Computed values

Within HSE06, NaAuSrSe2 (P2/c) is found to have a calculated smallest direct gap of 3.371 eV. Within HSE06, InGaSTe (Pm) is found to have a calculated smallest direct gap of 1.847 eV. Ba2PCl (R-3m) was studied in PBE0@PBE, where its calculated smallest direct gap equals 2.525 eV. Within MGGAC, K2S4SnTh (#10) is found to have a calculated smallest direct gap of 1.955 eV. Within evGW0@r²SCAN, AuGeSc (#216) (under uniaxial strain of +1.6% in the [111] direction, other dimensions fixed) is found to have a calculated smallest direct gap of 0.812 eV. BFTe (#156) was studied in DD-PBE0, where its calculated smallest direct gap equals 3.558 eV. Within HSE06, AuGaSe2 (P42/m) (+1% biaxial strain in the (110) plane) is found to have a calculated smallest direct gap of 3.813 eV. Within r2SCAN, HfK2O6Te (#225) (under uniaxial strain of +2.4% in the [001] direction, other dimensions fixed) is found to have a calculated smallest direct gap of 2.985 eV. Al2As3In2P (#115) ((110) biaxial strain, ε = -1%) was studied in PBEsol+D4, where its calculated smallest direct gap equals 0.948 eV. As6Ga5In3P2 (#160) was studied in r²SCAN+rVV10, where its calculated smallest direct gap equals 0.340 eV. Within HSE06, 2H-MoTe2 (P63/mmc) (-2% biaxial strain in the (0001) plane) is found to have a calculated smallest direct gap of 1.625 eV. In the lab, unstrained MoTe2 (P63/mmc) shows a smallest direct gap of 1.06 eV (spectroscopic ellipsometry). Ca2LaTaO6 (R-3) (at 20 GPa) was studied in r²SCAN+SOC, where its calculated smallest direct gap equals 4.440 eV.